Simulation summary

We ran SCAN on EuTiO3 (europium titanium oxide) [Pm-3m, #221] and found that its maximum local spin moment is 6.537 Bohr magnetons. When Ti4Mn2O9F2 [C2/m, #12] is calculated with DFT-r2SCAN, the maximum local spin moment is 4.570 Bohr magnetons. When PdZnCr4O8 (palladium zinc chromium oxide) [F-43m, #216] is calculated with DFT-r2SCAN, the maximum local spin moment is 2.880 Bohr magnetons. When K4CrPtF12 (potassium chromium platinum fluoride) [R-3m, #166] (biaxially strained by +1% in the (0001) plane) is calculated with DFT-r2SCAN, the maximum local spin moment is 1.650 Bohr magnetons, the E_strain is 0.373 meV atom⁻¹ and the avg. in-plane stress (+ = tension) is 0.352 GPa. We ran DFT-PBE on LuNiSi (lutetium nickel silicide) [Pnma, #62] and found that its maximum local spin moment is 0.000 Bohr magnetons. When LiMnAs (lithium manganese arsenide) [P4/nmm, #129] (biaxially strained by -0.5% in the (001) plane) is calculated with DFT-PBE, the maximum local spin moment is 3.898 Bohr magnetons. Experimentally, LiMnAs (P4/nmm) has an ordered moment of 3.72 μB (for Mn, at 1.6 K, by neutron diffraction, on a powder). We ran LDA+U on Li2NiW2O8 [P-1] and found that its maximum local spin moment is 1.730 Bohr magnetons. In the lab, it shows an ordered moment of 1.8 μB (for Ni, at 1.5 K, by neutron diffraction, on a powder). We ran PBEsol+U on rhombohedral BiFeO3 [R3c] and found that its maximum local spin moment is 4.051 Bohr magnetons. Measurements on it find an ordered moment of 3.9 μB (for Fe, give or take 0.2, including the spin that spreads onto neighbouring oxygen, at 5 K, by inelastic neutron scattering, on a single crystal). We ran DFT-PBEsol on Co3Nb3Ge2Si [P-62m, #189] (remark: doubtful) and found that its maximum local spin moment is 0.414 Bohr magnetons. When InGd2SbO7 [Imma, #74] is calculated with PBE+U, the maximum local spin moment is 6.840 Bohr magnetons. When KFeF3 (potassium iron fluoride) [Pm-3m, #221] is calculated with DFT-r2SCAN (remark: not the ground state), the maximum local spin moment is 3.669 Bohr magnetons. In the lab, KFeF3 (Pm-3m) shows an ordered moment of 4.4 μB (perovskite, for Fe, neutron diffraction). We ran DFT-PBE on Co6Cd4B [P63/mmc] and found that its maximum local spin moment is 1.150 Bohr magnetons. When FeIr intermetallic [R-3m, #166] (biaxially strained by +1.5% in the (0001) plane) is calculated with DFT-PBE, the maximum local spin moment is 2.676 Bohr magnetons. We ran PBE+U on Na2CdFeF7 (sodium cadmium iron fluoride) [Imma, #74] and found that its maximum local spin moment is 4.430 Bohr magnetons. When a 2D form of BiNiSbTe4 is calculated with MS2, the maximum local spin moment is 1.221 Bohr magnetons. When MnCl2 (manganese chloride) [C2/m, #12] is calculated with LDA+U, the maximum local spin moment is 4.557 Bohr magnetons. When a 2D form of FeClI is calculated with DFT-HSE06, the maximum local spin moment is 3.582 Bohr magnetons. When rhodochrosite (MnCO3) is calculated with DFT-PBE, the maximum local spin moment is 4.453 Bohr magnetons. In experiments on it, the ordered moment is 5 μB (calcite, for Mn). We ran PBE+U on Co4InGaO7 (cobalt indium gallium oxide) [P6_3/mmc, #194] and found that its maximum local spin moment is 2.690 Bohr magnetons. We ran DFT-HSE06 on K2CuCl4 (potassium copper chloride) [P4/mmm, #123] (lattice fixed to that of K2PdCl4) and found that its maximum local spin moment is 0.591 Bohr magnetons. When Mg3FeSi2O8 [Pmc21] (+2% biaxial strain in the (001) plane) is calculated with DFT-PBEsol, the maximum local spin moment is 3.573 Bohr magnetons, the E_strain is 6.660 meV atom⁻¹ and the avg. in-plane stress (+ = tension) is 5.241 GPa. We ran DFT-r2SCAN on CrVO4-type PVO4 [Cmcm, #63] (biaxially strained by -1.5% in the (001) plane) and found that its maximum local spin moment is 1.887 Bohr magnetons, its E_strain is 4.591 meV atom⁻¹ and its avg. in-plane stress (+ = tension) is -4.178 GPa. Experiment gives PVO4 (Cmcm) an ordered moment of 0.8 μB (for V, at 2 K, by neutron diffraction, on a powder). We ran DFT-HSE06 on CdVO3 (cadmium vanadium oxide) [P4mm, #99] and found that its maximum local spin moment is 0.691 Bohr magnetons. When CdNiF4 (cadmium nickel fluoride) [P4/mmm, #123] is calculated with DFT-r2SCAN (remark: not the ground state), the maximum local spin moment is 1.747 Bohr magnetons.